Li9BiSb2 (space group #71); HSE03; calculated band gap 0.97 eV
Ga3AlN4 (space group #215), neutral Ga vacancy, 32-atom supercell; r²SCAN+D4; calculated widest gap near the Fermi level 1.290 eV; calculated gap between filled and empty levels 0.598 eV; vs experiment: Al0.25Ga0.75N (alloy, amorphous): optical gap 4.1 eV (film, from transmission cutoff near 300 nm, UV-visible transmission)
CaF2 (space group #225), (111) surface, 15.7-Å-thick slab; r2SCAN; ionization energy 8.51 eV; vs experiment: CaF2 (Fm-3m): ionisation energy 11.96 eV (printed as work function, counted from valence band top)
ThCr2Si2-type BaRu2As2 (space group I4/mmm), (101) surface, 4.0 Å film; PBE (remark: doubtful: the gap is so narrow that the bands may be crossed or inverted); calculated band gap 0.09 eV; vs experiment: bulk BaRu2As2 (I4/mmm): band gap 0 eV (metallic, no gap)
Hf2CSn MAX phase (space group #194), neutral Sn vacancy, 32-site supercell, all Δμ = 0 relative to the elemental phases; r2SCAN (remark: doubtful); formation energy 2.40 eV
SnMoSe4 (space group #187); r²SCAN+rVV10; density of states within about 0.4 eV of the Fermi level 0.244 states/eV per atom
Ga2AlAsSb2 (space group #8), neutral interstitial Al, 36-site supercell, all Δμ = 0 relative to the elemental phases; r2SCAN (remark: doubtful: it includes the strain energy of another functional's geometry); formation energy 1.43 eV
Ni3In2Bi2 (space group #12), (001) surface, 15.6-Å-thick slab; PBE; density of states within about 0.2 eV of the Fermi level 0.637 states/eV per atom
W2SSe3 (space group #12); HSE06@PBE; calculated smallest direct gap 1.748 eV
ZnSiN2 (space group #160), neutral N vacancy (next to 3 Si and 1 Zn), biaxial ε_∥ = -1.2%, (0001) plane in the ordered lattice's basis, cell size 28 atoms; PBE; net spin moment of the cell 1 μB; largest spin moment on one atom 0.244 μB
Re3MoO12 (space group #123), neutral O vacancy (site 5 of 5), 32-atom supercell; r2SCAN; mean outward shift of the defect site's first shell of neighbours 0.098 Å; largest shift of a host atom 0.098 Å
Ga3NAs2 (space group #156), (11-20) surface, 7.4-Å-thick slab; LDA; mean distance to the nearest neighbour 2.150 Å; distance between the film's outermost nuclei 6.562 Å; shortest distance between two atoms 1.859 Å
WMo3O12 (space group #38), ultrathin sheet, 1-layer-thick film; LDA; cleavage energy 0.47 J/m2
cubic ReO3 (space group Pm-3m), neutral Re vacancy, 32-atom cell; optB88-vdW; density of states within about 0.4 eV of the Fermi level 0.391 states/eV per atom
AlInN2 (space group #166), (11-20) surface, 4.6-Å-thick slab; rVV10; work function 4.67 eV
Hg3PbS4 (space group #221); SCAN; density of states within about 0.4 eV of the Fermi level 0.223 states/eV per atom
SiGe (space group #1), neutral antisite Ge on the Si sublattice (site 6 of 6), 48-atom supercell; GFN1-xTB (tight binding); calculated widest gap near the Fermi level 0.280 eV; calculated gap between filled and empty levels 0.280 eV; vs experiment: Si0.5Ge0.5 (alloy, amorphous): optical gap 1.43 eV (film, hydrogenated a-Si,Ge:H, about 50 at.% Ge, magnetron sputtered, Tauc plot)
HfTiN2Cl2 (space group #11), ultrathin sheet, 1-layer-thick film; MACE-MPA-0+D3(BJ) (machine-learned potential); cleavage energy 0.29 J/m2
WMoN2 (space group #25); revPBE; density of states within about 0.4 eV of the Fermi level 0.536 states/eV per atom
ScBi3S2Se2Te2, sheet; LDA; mean electron effective mass 0.16 m_e
moissanite-6H (SiC); r2SCAN; calculated widest gap near the Fermi level 2.420 eV; calculated gap between filled and empty levels 2.420 eV; vs experiment: band gap 2.86 eV (α (mainly 6H), 298 K)
PtPd (space group #141); EAM (force field); volume 14.7 Å³/atom
Nb2WVO8 (space group #35); PBEsol (remark: not the ground state); density of states within about 0.4 eV of the Fermi level 0.385 states/eV per atom; spin polarisation near the Fermi level 12.26 %; largest spin moment on one atom 1.227 μB
Hf4Ti2C3N3 (space group #12), B substitutional on C (next to 2 Hf and 4 Ti), B doping level: 16.7%; PBEsol; density of states within about 0.4 eV of the Fermi level 0.249 states/eV per atom
Fe3Co (space group #51), (100) surface, 7.9-Å-thick slab; LDA (remark: doubtful: it includes the strain energy of another functional's geometry); surface energy 3.02 J/m2
AgSn2 (space group #225), (111) surface, 3.9-Å-thick slab; optB86b-vdW (remark: doubtful); density of states within about 0.2 eV of the Fermi level 0.587 states/eV per atom
CsPbBrCl2 (space group #123); LDA; mean electron effective mass 0.22 m_e
In2ScAlO6 (space group #187), neutral Sc vacancy, 40-site supercell, all Δμ = 0 relative to the elemental phases; PBE (remark: doubtful: it includes the strain energy of another functional's geometry); formation energy 12.76 eV
HfTi2N3 (space group #139); PET-OMAD-S (machine-learned potential); shear modulus (Hill average) 153.8 GPa; Young's modulus (Hill average) 382.6 GPa; elastic constant C11 462.0 GPa; elastic constant C12 204.8 GPa; elastic constant C13 96.69 GPa; elastic constant C33 520.4 GPa
rocksalt KCl (space group #225); PBEsol; calculated smallest direct gap 5.149 eV; vs experiment: band gap 8.5 eV (NaCl type)
ScTaInC (space group #186), neutral Sc vacancy, biaxially strained by +0.8% in the (0001) plane, cell of 32 atoms; PBEsol; density of states within about 0.4 eV of the Fermi level 0.430 states/eV per atom
MgCd2STe2 (space group #119), neutral antisite Te on the Cd sublattice, 30-site supercell, all Δμ = 0 relative to the elemental phases; SevenNet-l3i5 (machine-learned potential); formation energy 1.84 eV